DFT results

DFT-LDA run on intermetallic Cu3Sn (P63/mmc, No. 194) finished: atomic volume = 13 Å³ per atom; vs expt.: Cu3Sn (Cmcm): volume 14.27 Å³/atom (293 K, diffraction)
DFT (r2SCAN) run on rock salt YAs (Fm-3m, No. 225), -1.5% biaxial strain in the (001) plane finished: atomic volume = 24 Å³ per atom; vs expt.: unstrained YAs (Fm-3m): volume 24.21 Å³/atom (diffraction)
DFT (PBEsol) run on Ti2AlC MAX phase (P63/mmc), +0.75% biaxial strain in the (0001) plane finished: atomic volume = 14 Å³ per atom
DFT (PBEsol) run on wurtzite BeTe finished: atomic volume = 22 Å³ per atom
DFT-LDA run on TlSe-type InTlTe2 finished: atomic volume = 31 Å³ per atom; vs expt.: volume 32.38 Å³/atom (diffraction)
MACE-MPA-0 (machine-learned potential) run on titanium molybdenum carbide (TiMoC) (R3m, No. 160) finished: atomic volume = 12 Å³ per atom
DFT (PBEsol) run on δ-TiH2 (Fm-3m, No. 225) finished: atomic volume = 7 Å³ per atom; vs expt.: volume 7.25 Å³/atom (diffraction)
DFT (PBEsol) run on indium aluminum nitride (In2AlN3) (I-4m2, No. 119) finished: atomic volume = 14 Å³ per atom
DFT (PBEsol) run on c-BN finished: atomic volume = 6 Å³ per atom; vs expt.: volume 5.91 Å³/atom (diffraction)
DFT (PBE) run on intermetallic TaTiRu2 (P4/mmm, No. 123) finished: atomic volume = 15 Å³ per atom
PET-OMat-S (machine-learned potential) run on Li (Im-3m) finished: atomic volume = 20 Å³ per atom; vs expt.: volume 21.63 Å³/atom (293 K, diffraction)
PBE+D3 run on antifluorite Na2Se (Fm-3m) finished: atomic volume = 25 Å³ per atom; vs expt.: volume 26.31 Å³/atom (diffraction)